r2SCAN+rVV10 run on PtMn2Te3I2 (P63/mmc) finished: mean atomic volume = 28.7 A^3/atom
r2SCAN linear response run on Mn3KAsSe2 (Immm), transition: Néel finished: Curie-Weiss temperature from linear response = -2371 K, spin-wave bandwidth (linear response) = 149 meV, spin-wave velocity (linear response) = 42.1 km/s
r2SCAN meta-GGA run on InNi3 (Pm-3m) finished: calculated bandgap = 0.00 eV; vs observed: InNi3 (P63/mmc): band gap = 0 eV (a metal, no gap)
r2SCANh run on chalcopyrite CdSiAs2 (I-42d) finished: formation energy per atom = -0.22 eV atom⁻¹; vs observed: formation enthalpy = -74.5 kJ/mol
HSE06 hybrid DFT run on FeLi3Se2I2 (P-4m2) finished: calculated min. direct gap = 2.16 eV, mass density = 3.75 g/cc
r2SCAN+rVV10 run on NdTlTe2 (R-3m) (remark: 4f moments left out) finished: magnetic moment = 0.00 μB per atom
r2SCAN meta-GGA run on BeWN2 (P63mc) finished: bulk modulus B0 = 307 GPa
r2SCAN+rVV10 run on In2BaTe4 (Cccm) finished: mass density = 5.51 g/cc, E_hull (compound itself excluded from the hull) = -57 meV/atom, cohesive energy = 3.46 eV atom⁻¹
r2SCAN+DMFT on the frontier bands at 600 K run on NbZrSr2O6 (P21/c), bands: r2scan, kelvin: 600 finished: instantaneous m_loc along one axis (DMFT, frontier bands) = 1 μB
r2SCAN+U run on beta-quartz-type FePO4 finished: magnetic moment = 0.00 μB per atom
DFT (PBE) run on Ta3HfHoC5 (R3m) finished: mean atomic volume = 12.2 A^3/atom
r2SCAN meta-GGA run on VRuPd2 (P4/mmm) finished: mass density = 10.76 g/cc, cohesive energy = 4.99 eV atom⁻¹, density of states at the Fermi energy = 0.92 per eV per atom
r2SCAN+U run on Na-ordered P2-Co2NaO4 finished: mass density = 4.52 g/cc, E_hull (compound itself excluded from the hull) = -8 meV/atom
r2SCAN+rVV10 run on Hg3Au2S4 (I-42m) finished: mean atomic volume = 25.0 A^3/atom
DFT (PBE) run on Cs2TeOF4 (Cmcm) finished: mass density = 4.17 g/cc, E_hull (compound itself excluded from the hull) = -61 meV/atom, cohesive energy = 3.75 eV atom⁻¹
r2SCAN meta-GGA run on Au3Ag3K2S4 (P-3m1) finished: formation energy per atom = -0.48 eV atom⁻¹
r2SCAN meta-GGA run on Zr2P2SeS (P4mm) finished: mean atomic volume = 19.1 A^3/atom
r2SCAN meta-GGA run on Al2LuGd (P4/mmm) finished: largest site-resolved magnetic moment = 7.23 μB, μ_0M_s = 0.92 T, magnitude of the spin polarization at the Fermi level = 15 %, energy of the lowest non-ferromagnetic order relative to the ferromagnetic state = 2 meV per magnetic atom
HSE06 hybrid DFT run on 4H-SnS2 finished: calculated min. direct gap = 2.24 eV; vs observed: SnS2 (CdI2 type (C6), P-3m1): smallest direct gap = 2.88 eV (direct transition, optical absorption)
r2SCAN meta-GGA run on CsCl-type InSb (Pm-3m) finished: formation energy per atom = 0.14 eV atom⁻¹; vs observed: InSb (zincblende, F-43m): formation enthalpy = -30.5 kJ/mol, or -0.158 eV/atom (300 K)
r2SCAN+U run on TcFe2NiO6 (Pc) finished: mean atomic volume = 10.4 A^3/atom
PBEsol+DMFT at 600 K run on MnCsP (P4/nmm), double counting: following, kelvin: 600 finished: spectral weight on magnetic ions normalised to the total at the poorer edge of the DMFT energy gap, assigned 0 if there is no gap or a broad band sets it = 12 %
r2SCAN+U run on NiLiO2 (P21/c) (remark: the crystal is unstable) finished: O2 release energy = 2.06 eV per molecule
r2SCAN+rVV10 run on AuI2Br (P-1) finished: formation energy per atom = -0.08 eV atom⁻¹
r2SCAN+rVV10 run on InLaBa2Se5 (Cmc21) finished: calculated bandgap = 1.47 eV
r2SCAN meta-GGA run on Cs6Cr5S8 (Cm) finished: calculated bandgap = 1.48 eV
r2SCAN+U run on CrMnNaF6 (P42nm) finished: mass density = 3.58 g/cc, E_hull (compound itself excluded from the hull) = 6 meV/atom; vs observed: CrMnNaF6 (P321): density = 3.52 g/cm³ (single crystal)
r2SCAN meta-GGA run on ZrMoCo4Ga2 (P4/mmm) finished: calculated bandgap = 0.00 eV
r2SCAN meta-GGA run on V2CrO4 (I41md) finished: mass density = 5.31 g/cc, E_hull (compound itself excluded from the hull) = 75 meV/atom, cohesive energy = 5.85 eV atom⁻¹
r2SCAN+rVV10 run on CaRh4P2 (Cmmm) finished: magnetic moment = 0.00 μB per atom
r2SCAN+U run on Fe4K13O17 (I4) finished: formation energy per atom = -1.48 eV atom⁻¹
r2SCAN+D4 run on NO (Cmcm) finished: mass density = 1.53 g/cc, E_hull (compound itself excluded from the hull) = 485 meV/atom, density of states at the Fermi energy = 0.02 per eV per atom; vs observed: NO (solid, P21/c): density = 1.46 g/cm³ (98 K, calculated from X-ray cell, X-ray diffraction)